Simulation summary

Cs2PbGeI6 (space group P4/mmm) was studied in PET-OMat-S (machine-learned potential), where its lowest zone-centre optic mode frequency (negative when imaginary) equals -117.8 cm^-1. Si3C5 (space group P-43m) was studied in PBE+D3, where its lowest zone-centre optic mode frequency (negative when imaginary) equals 386.5 cm^-1. 3R-MoSe2 (space group R3m) (+1.5% biaxial strain in the (0001) plane) was studied in PBE+D3(BJ), where its lowest zone-centre optic mode frequency (negative when imaginary) equals 166.7 cm^-1. CoAg (space group P4/nmm) was studied in EAM (force field), where its lowest zone-centre optic mode frequency (negative when imaginary) equals 94.33 cm^-1. ZrN (zirconium nitride) (space group P6_3/mmc) was studied in PET-MAD-S 1.6 (machine-learned potential), where its lowest zone-centre optic mode frequency (negative when imaginary) equals 168.9 cm^-1. TeP2 (space group P6_3/mmc) was studied in PET-OMAD-S (machine-learned potential) (remark: doubtful: it relaxed to a cell whose proportions differ from the given one's by over 8%), where its lowest zone-centre optic mode frequency (negative when imaginary) equals -39.45 cm^-1. Within PET-OMat-S (machine-learned potential), ordered Hf0.5Ti0.5N (space group P4/mmm) is found to have a lowest zone-centre optic mode frequency (negative when imaginary) of 196.2 cm^-1. ScInO2Se (space group P2/m) was studied in MACE-MPA-0 (machine-learned potential), where its lowest zone-centre optic mode frequency (negative when imaginary) equals -30.97 cm^-1. Cs2MnCoI6 (space group P-3m1) was studied in PET-OMat-S (machine-learned potential), where its lowest zone-centre optic mode frequency (negative when imaginary) equals 18.97 cm^-1. Within PET-MAD-S 1.6 (machine-learned potential), Heusler LuCu2In (space group Fm-3m) is found to have a lowest zone-centre optic mode frequency (negative when imaginary) of 120.5 cm^-1. Within PET-OMat-S (machine-learned potential), NiAs-type scandium monotelluride (biaxially strained by +2% in the (0001) plane) is found to have a lowest zone-centre optic mode frequency (negative when imaginary) of 113.3 cm^-1. Sn2Si4C3Ge3 (space group P3m1) was studied in PET-OMAD-S (machine-learned potential), where its lowest zone-centre optic mode frequency (negative when imaginary) equals 46.83 cm^-1. Within SevenNet-0+D3(BJ) (machine-learned potential), MgZnSn2O6 (space group R3) is found to have a lowest zone-centre optic mode frequency (negative when imaginary) of 124.5 cm^-1. Within PET-MAD-S 1.6 (machine-learned potential), SrZn2P2 (space group P-3m1) is found to have a lowest zone-centre optic mode frequency (negative when imaginary) of 91.97 cm^-1. Within MACE-MPA-0 (machine-learned potential), D022 niobium trialuminide (biaxially strained by +2.25% in the (001) plane) is found to have a lowest zone-centre optic mode frequency (negative when imaginary) of 175.8 cm^-1. Within GFN1-xTB (tight binding), ordered Ge0.5Si2.5N4 (space group Pm) (ε_[010] = +3%, uniaxial) is found to have a lowest zone-centre optic mode frequency (negative when imaginary) of 120.6 cm^-1. Within MACE-MPA-0 (machine-learned potential), Ge3S2Se (space group P-3m1) is found to have a lowest zone-centre optic mode frequency (negative when imaginary) of -72.87 cm^-1. Within MACE-MPA-0+D3(BJ) (machine-learned potential), InSbSe2Te (space group R3m) is found to have a lowest zone-centre optic mode frequency (negative when imaginary) of 42.87 cm^-1. trigonal barium disilicide was studied in PBE, where its lowest zone-centre optic mode frequency (negative when imaginary) equals 134.7 cm^-1. Within SevenNet-0+D3(BJ) (machine-learned potential), CaPbHf2O6 (space group P4/mmm) is found to have a lowest zone-centre optic mode frequency (negative when imaginary) of -194.6 cm^-1. Ca4GeBr4 (space group P-43m) was studied in PBEsol, where its lowest zone-centre optic mode frequency (negative when imaginary) equals 45.62 cm^-1. Within PBEsol, GaAs (gallium arsenide) (space group R-3m) is found to have a lowest zone-centre optic mode frequency (negative when imaginary) of 50.38 cm^-1. Within PBE, a 2D sheet of MoReS4 (biaxial in-plane strain ε = +0.8%) is found to have a lowest zone-centre optic mode frequency (negative when imaginary) of 112.8 cm^-1. Cu2ZnZrS4 (space group I-4) was studied in PET-OMat-S (machine-learned potential), where its lowest zone-centre optic mode frequency (negative when imaginary) equals 67.70 cm^-1. HfNb3O8 (space group Immm) was studied in MACE-MPA-0 (machine-learned potential), where its lowest zone-centre optic mode frequency (negative when imaginary) equals 69.29 cm^-1. A sheet of MoS2 (-2.4% biaxial strain in its plane) was studied in REBO (force field), where its lowest zone-centre optic mode frequency (negative when imaginary) equals 282.0 cm^-1. rutile germanium dioxide (ε_[100] = -0.8%, uniaxial) was studied in PBEsol, where its lowest zone-centre optic mode frequency (negative when imaginary) equals 151.0 cm^-1, its average high-frequency dielectric constant equals 4.397 and its isotropically averaged refractive index n(λ → ∞) equals 2.097. In experiments on unstrained GeO2 (P42/mnm), the electronic permittivity is 4.1 (in the basal plane). In experiments on unstrained GeO2 (crystalline, 6-coordinated Ge, P42/mnm), the refractive index is 2.016 (at 589 nm, mean over crystal directions if anisotropic). BaCaZr2O6 (space group Pm) was studied in MACE-MPA-0 (machine-learned potential) (remark: doubtful), where its lowest zone-centre optic mode frequency (negative when imaginary) equals 76.71 cm^-1. HgZnSTe (space group R3m) (6 GPa) was studied in Stillinger-Weber (force field), where its lowest zone-centre optic mode frequency (negative when imaginary) equals 60.18 cm^-1. InBPSb (space group R3m) was studied in r2SCAN, where its lowest zone-centre optic mode frequency (negative when imaginary) equals 68.28 cm^-1. InTe (indium monotelluride) (space group I4/mcm) was studied in PBEsol, where its lowest zone-centre optic mode frequency (negative when imaginary) equals -33.47 cm^-1. L10 NiPt (space group P4/mmm) was studied in PBE, where its lowest zone-centre optic mode frequency (negative when imaginary) equals 171.0 cm^-1.